Calculated properties

According to r2SCAN, SnHfAl2Cu2O8 in Imm2 has a heat of formation of -2.24 eV per atom.

According to PBE, Ti2AgLaO6 in P4/mmm has a heat of formation of -2.71 eV per atom.

At the vdW-DF-C09 level, Sn4Cu2NiPd in P-3m1 shows a heat of formation of -0.15 eV per atom.

At the PBEsol level, ReC2 in P6_3/mmc shows a heat of formation of 1.36 eV per atom.

In experiments on GeSe (Pnma), the formation enthalpy is -50.3 kJ/mol, or -0.261 eV/atom (298.15 K, fluorine combustion calorimetry). According to PET-OMat-S (machine-learned potential), GeSe in Cmcm (remark: doubtful: it includes the strain energy of another functional's geometry) has a heat of formation of -0.19 eV per atom.

According to PBE, Co12NdB6 in R-3m has a heat of formation of -0.35 eV per atom.

At the PBEsol level, SrSiN2 in P-6m2 (remark: doubtful: it includes the strain energy of another functional's geometry) shows a heat of formation of 0.98 eV per atom.

According to PBEsol, Nb2TaC3 in I4/mmm has a heat of formation of -0.66 eV per atom.

According to vdW-DF-C09, CsKMgSe2 in P-4m2 has a heat of formation of -1.01 eV per atom.

As measured, SiC (phase not stated) has a formation enthalpy of -65.3 kJ/mol (298 K). According to PBE, SiC in P-6m2 (started as P-6m2) (remark: doubtful: it includes the strain energy of another functional's geometry) has a heat of formation of 0.23 eV per atom.

At the LDA level, NbAlO4 in Cmmm shows a heat of formation of -3.21 eV per atom.

According to r2SCAN, SnPb4Se5 in R-3m (remark: doubtful: it includes the strain energy of another functional's geometry) has a heat of formation of -0.62 eV per atom.

According to PBEsol, ordered Hf0.5Ti0.5TaN2 in P2/m has a heat of formation of -1.54 eV per atom.

At the PBEsol level, NiAs-type FeTe (initial space group P63/mmc) shows a heat of formation of -0.02 eV per atom.

According to revPBE, PbCdAg2 in F-43m has a heat of formation of 0.11 eV per atom.

According to revPBE, ordered W0.5Mo0.5O3 in P4mm has a heat of formation of -2.05 eV per atom.

At the PBE level, PtCoRu2Si8 in R3m (remark: doubtful: it includes the strain energy of another functional's geometry) shows a heat of formation of -0.35 eV per atom.

As measured, MgNaF3 (Pnma) has a formation enthalpy of -1716 kJ/mol (298 K). At the LDA level, MgNaF3 in Pnma shows a heat of formation of -3.68 eV per atom.

According to r2SCAN, Zr2PbBaO6 in Cmmm (remark: doubtful: it includes the strain energy of another functional's geometry) has a heat of formation of -3.17 eV per atom.

At the r²SCAN+D3(BJ) level, GaScAu2Se4 in P-3m1 shows a heat of formation of -0.75 eV per atom.

Experiment gives InAgTe2 (I-42d) a formation enthalpy of -115 kJ/mol (at 298 K, by electromotive force measurements). At the r2SCAN level, InAgTe2 in R-3m shows a heat of formation of -0.26 eV per atom.

At the WC level, TaPtAl2 in I4/mmm shows a heat of formation of -0.30 eV per atom.

At the rSCAN level, Ag4OS in P-43m (remark: doubtful: it includes the strain energy of another functional's geometry) shows a heat of formation of -0.12 eV per atom.

According to LDA, Mg3SiTe in Pmmm has a heat of formation of -0.17 eV per atom.

According to PET-MAD-S 1.6 (machine-learned potential), CdK6Te4 in P6_3mc has a heat of formation of -1.20 eV per atom.

According to PET-OMat-S (machine-learned potential), Ga2MnTi in Cmmm has a heat of formation of -0.31 eV per atom.

At the PET-OMAD-S (machine-learned potential) level, Ta2TiSi6 in C222 shows a heat of formation of -0.61 eV per atom.

At the PBE+D3(BJ) level, Sb2Te in P4/nmm shows a heat of formation of 0.13 eV per atom.

According to PBEsol, Mg2CdZnSe4 in Pm (remark: doubtful: it includes the strain energy of another functional's geometry) has a heat of formation of -0.90 eV per atom.

According to AM05, Ni4CoSi10 in Immm (remark: doubtful: it includes the strain energy of another functional's geometry) has a heat of formation of -0.52 eV per atom.

According to SevenNet-l3i5 (machine-learned potential), ordered Mg0.25Cd0.25Zn0.5O in Amm2 has a heat of formation of -1.58 eV per atom.

At the r2SCAN level, MgSiSb2 in R3m shows a heat of formation of 0.03 eV per atom.